Computed values

1. TiCoPt in Cmcm: DFT (r2SCAN) density 12.15 g/cm³, energy above competing phases 59 meV/atom, cohesive energy 5.64 eV/atom, states at Fermi level 0.54 per eV per atom
2. orthorhombic PdS2 in Pbca: r²SCAN+rVV10 energy of formation -0.3 eV per atom [measured: formation enthalpy = -78 kJ/mol, or -0.27 eV per atom (give or take 0.044, at 298 K)]
3. SrPd4Bi12 in Im-3, neutral Sr vacancy: r²SCAN+rVV10 change of the net moment by a vacancy 0.00 μB
4. Au2GeSe4Sr in I222: hybrid DFT (HSE06) theoretical band gap 1.1 eV
5. Mg2N3Nb in C2/m: DFT (r2SCAN) density 4.88 g/cm³, energy above competing phases 17 meV/atom, cohesive energy 5.26 eV/atom
6. Cu2Nb3 in I4/mmm, (110) facet: DFT (r2SCAN) surface energy 2.1 J/m²
7. wurtz-stannite AgCd2GaS4: hybrid DFT (HSE06) theoretical least direct gap 2.25 eV [measured: optical gap = 2.15 eV (orthorhombic, 300 K)]
8. Ge4Ni4Zr3 in Immm, (011) facet, spin-restricted: DFT (r2SCAN) surface energy 1.9 J/m²
9. rock-salt MgS in Fm-3m: DFT (r2SCAN) bulk modulus 80 GPa [measured: bulk modulus = 78.9 GPa (powder, high-pressure equation of state)]
10. MnO5V2 in Cmcm: r²SCAN+U shear modulus 30 GPa, Young's modulus 83 GPa
11. La2Mn6O24Rh7Sb in P-1: hybrid DFT (HSE06) (remark: the magnetic order is undecided) largest atomic moment 4.08 μB, magnetisation 0.16 T
12. Na2O6SnTe in P2_1/c: DFT (r2SCAN) volume 11 Å³ per atom [measured: volume = 11.35 Å³/atom (diffraction)]